First-principles data

When C14 Laves phase TiFe2 [P6_3/mmc] ((0001) plane strained biaxially by -4.5%) is calculated with GGA-PBEsol, the cell volume per atom is 11.4 A^3/atom. In experiments on unstrained TiFe2 (P63/mmc), the volume is 12.89 Å³/atom (diffraction).
We ran LAK on rock-salt rubidium chloride and found that its cell volume per atom is 35.2 A^3/atom. When it is measured, the volume is 35.60 Å³/atom (diffraction).
We ran PBE+U on Ba2MnTl2O6 [I4/mmm] and found that its cell volume per atom is 16.6 A^3/atom.
When 4H-silicon carbide [P6_3mc] ((0001) plane strained biaxially by +4.5%) is calculated with GFN1-xTB (tight binding), the cell volume per atom is 12.2 A^3/atom. Measurements on unstrained SiC (R3m) find a volume of 10.35 Å³/atom (diffraction).
We ran GGA-PBEsol on rhombohedral BiAlO3 [R3c] and found that its cell volume per atom is 11.0 A^3/atom.
When GeBi2Te4 [R-3m] (P = 2 GPa) is calculated with r2SCAN+rVV10, the cell volume per atom is 30.9 A^3/atom. In experiments on GeBi2Te4 (R-3m) at ambient pressure, the volume is 29.61 Å³/atom (diffraction).
We ran SevenNet-0 (machine-learned potential) on In2Al2As3Bi [R3m] and found that its cell volume per atom is 28.4 A^3/atom.
When PbTiN2 [P4/nmm] ((100) plane strained biaxially by -1.2%) is calculated with r2SCAN meta-GGA, the cell volume per atom is 14.2 A^3/atom.
We ran r2SCAN meta-GGA on ordered RuGe0.25Si0.75 [P2_1] (P = 10 GPa) and found that its cell volume per atom is 12.8 A^3/atom.
We ran GGA-PBE on cubic CsHgCl3 and found that its cell volume per atom is 31.5 A^3/atom. Experiment gives it a volume of 32.20 Å³/atom (diffraction).
We ran DFT-LDA on ordered Mg0.5Hg0.5Te [R3m] and found that its cell volume per atom is 33.0 A^3/atom.
We ran GGA-PBEsol on Ca3In [Fm-3m] and found that its cell volume per atom is 31.2 A^3/atom.
When FePtNi6 [Cmcm] ((010) plane strained biaxially by +1.5%) is calculated with EAM (force field), the cell volume per atom is 11.3 A^3/atom.
When VHfTaC3 [P3m1] ((0001) plane strained biaxially by +0.5%) is calculated with PET-OMAD-S (machine-learned potential), the cell volume per atom is 10.7 A^3/atom.
When ordered PdSe1.5S0.5 [P2_1] ((001) plane strained biaxially by +1%) is calculated with rev-vdW-DF2, the cell volume per atom is 20.8 A^3/atom.
When TaVCSn [Pmm2] (P = 10 GPa) is calculated with GGA-PBE, the cell volume per atom is 16.2 A^3/atom.
When Rh [Fm-3m] is calculated with GFN1-xTB (tight binding), the cell volume per atom is 14.2 A^3/atom. Measurements on it find a volume of 13.75 Å³/atom (diffraction).
We ran GGA-PBE on HoMn4Fe2Al6 [Immm] and found that its cell volume per atom is 14.3 A^3/atom.
We ran Tersoff (force field) on GeSi2 [Cm] (+1.5% uniaxial strain along [001]) and found that its cell volume per atom is 21.0 A^3/atom.
We ran r2SCAN+D3(BJ) on hexagonal zinc telluride [P6_3mc] and found that its cell volume per atom is 28.0 A^3/atom. In the lab, ZnTe (P63mc) shows a volume of 27.59 Å³/atom (diffraction).
When CrCoBr4 [Cmmm] is calculated with GGA-PBEsol, the cell volume per atom is 22.5 A^3/atom.
When RbNbN2 [R-3m] is calculated with GGA-PBE, the cell volume per atom is 14.8 A^3/atom.
When β-mercuric sulfide [F-43m] is calculated with GGA-PBEsol, the cell volume per atom is 25.5 A^3/atom. As measured, it has a volume of 25.05 Å³/atom (diffraction).
We ran GGA-PBE on GeSc2Se2Te2 [Pmm2] and found that its cell volume per atom is 26.8 A^3/atom.
We ran DFT-LDA on SnCdSSe [R3m] and found that its cell volume per atom is 22.3 A^3/atom.
When PtAuSn8 [C222] (-2.4% biaxial strain in the (010) plane) is calculated with PET-OMAD-S (machine-learned potential), the cell volume per atom is 23.5 A^3/atom.
We ran GGA-PBEsol on W2Mo3N5 [P-6m2] (-1.6% biaxial strain in the (0001) plane) and found that its cell volume per atom is 9.8 A^3/atom.
When chalcopyrite CuGaSe2 [I-42d] (+2% biaxial strain in the (001) plane) is calculated with GGA-PBE, the cell volume per atom is 23.2 A^3/atom. Measurements on unstrained CuGaSe2 (I-42d) find a volume of 21.76 Å³/atom (293 K, diffraction).
When SrLi4CTe [R3m] (P = 9 GPa) is calculated with GGA-PBE, the cell volume per atom is 15.0 A^3/atom.
When ordered Ge0.25Sn0.75O2 [P2/m] is calculated with PET-OMat-S (machine-learned potential), the cell volume per atom is 11.9 A^3/atom.
We ran PBE+D3(BJ) on WVS3Te [P3m1] and found that its cell volume per atom is 18.4 A^3/atom.
When ScVPSb [P6_3mc] (P = 5 GPa) is calculated with PW91, the cell volume per atom is 17.9 A^3/atom.